Computed values

A (11-20) slab of rhombohedral CdHgTe5Zn3 (R3m) (8.8 Å thick film) was studied in HSE06, where its theoretical direct band gap equals 2.104 eV. Within HSE06, a (010) slab of triclinic AlInSe2 (P-1) (5.0 Å thick film) is found to have a theoretical direct band gap of 2.160 eV. A (110) slab of tetragonal tantalum(III) nitride (I41md) (17.4 Å thick film) was studied in HISS+SOC, where its theoretical direct band gap equals 0.927 eV. Within TASK, Ag2GeTe3 (Cmc21) is found to have a theoretical direct band gap of 0.573 eV. A (010) slab of monoclinic Ag2MgSSe3Si (Cm) (16.2 Å thick film) was studied in HSE06, where its theoretical direct band gap equals 2.256 eV. A (10-11) slab of geikielite (magnesium titanium trioxide) (R-3) (4.2 Å thick film) was studied in HSE06, where its theoretical direct band gap equals 5.228 eV. Experimentally, bulk MgTiO3 (geikielite, R-3) has a band gap of 3.7 eV. Within PBEsol, a (11-20) slab of rhombohedral Mg2Pb3S4Se (R-3m) (6.0 Å thick film) is found to have a theoretical direct band gap of 0.167 eV. A (100) slab of monoclinic FSeZn (C2) (17.0 Å thick film) was studied in HSEsol, where its theoretical direct band gap equals 2.232 eV. The (010) surface of InGaAl3Sb5 (Imm2) (8.8 Å film) was studied in HSE06, where its theoretical direct band gap equals 1.331 eV. The (11-20) surface of LuCuO2 (R-3m) (6.8 Å film) was studied in HSE06, where its theoretical direct band gap equals 3.312 eV. A (11-20) slab of trigonal BaO6PtTe (P312) (7.9 Å thick film) was studied in HISS (remark: doubtful: the cells may differ in a second way, such as a distortion that only some of them made, so their differences needn't come from the stated change), where its theoretical direct band gap equals 2.931 eV. A (11-20) slab of trigonal As2MgO6 (P-31m) (4.8 Å thick film) was studied in HSEsol, where its theoretical direct band gap equals 3.918 eV. Within MGGAC, a (100) slab of tetragonal NaRbSe (P4/nmm) (4.8 Å thick film) is found to have a theoretical direct band gap of 2.383 eV. A (010) slab of orthorhombic MgSe2Zn (Pmc21) (21.3 Å thick film) was studied in WC, where its theoretical direct band gap equals 1.872 eV. Within HSE06, orthorhombic SSe2Y2 (Immm) is found to have a theoretical direct band gap of 2.405 eV. A (110) slab of orthorhombic Cu2Se4SnTl2 (Fmm2) (4.0 Å thick film) was studied in HISS, where its theoretical direct band gap equals 1.997 eV. Within HSE12s, a (11-20) slab of rhombohedral potassium hexafluorophosphate (R-3) (11.0 Å thick film) is found to have a theoretical direct band gap of 10.45 eV. A (100) slab of tetragonal AuBr4Cl2CuRb2 (I4/mmm) (11.1 Å thick film) was studied in HISS, where its theoretical direct band gap equals 1.395 eV. Within r²SCAN+D3(BJ), a (010) slab of monoclinic MgS4Zn3 (Cm) (5.8 Å thick film) is found to have a theoretical direct band gap of 3.343 eV. As measured, Zn0.75Mg0.25S (alloy, P63mc) has a band gap of 3.95 eV (film, 300 K, optical transmission). Within PBEsol+D3, a (010) slab of monoclinic BiLaO2Se (P21/m) (4.1 Å thick film) is found to have a theoretical direct band gap of 2.534 eV. A (110) slab of tetragonal PbS5Sr4 (I4/m) (20.0 Å thick film) was studied in HSE06, where its theoretical direct band gap equals 3.105 eV. Within HSE06, a (110) slab of orthorhombic Ag2S4SnTi (Pmn21) (10.5 Å thick film) is found to have a theoretical direct band gap of 2.317 eV. Within HISS, the (100) surface of Mg2Cd3Se2Te3 (Imm2) (6.7 Å film) (remark: doubtful: the cells may differ in a second way, such as a distortion that only some of them made, so their differences needn't come from the stated change) is found to have a theoretical direct band gap of 2.588 eV. Within PBEsol, monoclinic KOTl (C2/m) is found to have a theoretical direct band gap of 1.727 eV.